Computed values

Compound  Space group  expt.  Method  Remark  Formation energy [eV/atom]
Mg₄Hg₄S₇Se  P3m1  -  PBEsol+D3(BJ)  doubtful: it includes the strain energy of another functional's geometry  -0.83
Sn₃AsO₄F₃  R3  -  SevenNet-l3i5 (machine-learned potential)  -  -1.71
HfZnGa₂ intermetallic  P4/mmm  -  MACE-MPA-0 (machine-learned potential)  -  -0.40
CaBi2S4  R-3m  -  rev-vdW-DF2  -  -1.00
SrCo₂Ga₂ intermetallic  Fddd  -  DFT-LDA  doubtful: it includes the strain energy of another functional's geometry  -0.25
PdIn intermetallic  C2/m  PdIn (Pm-3m): formation enthalpy = -122.8 kJ/mol (powder, 320 K, liquid-tin solution calorimetry)  r2SCAN meta-GGA  -  -0.57
tin cadmium oxide (Sn₂CdO₃)  Pmn2₁  -  r2SCAN+D3(BJ)  -  -1.19
sodium molybdenum thallium fluoride (NaMoTl₂F₆)  Fm3̄m  -  GGA-PBEsol  -  -2.14
rhenium molybdenum selenide (ReMoSe₄)  Cmmm  -  rMS-RPBEl  -  0.09
Pt₂Ag₃ intermetallic  R3̄m  -  RPA@r2SCAN  -  -0.07
cesium rubidium copper hydride (CsRbCu₂H₄)  F4̄3m  -  r2SCAN-L  -  -0.15
hafnium palladium cobalt silicide (HfPd₂CoSi₄)  Pm  -  OFR2  doubtful: it includes the strain energy of another functional's geometry  -0.46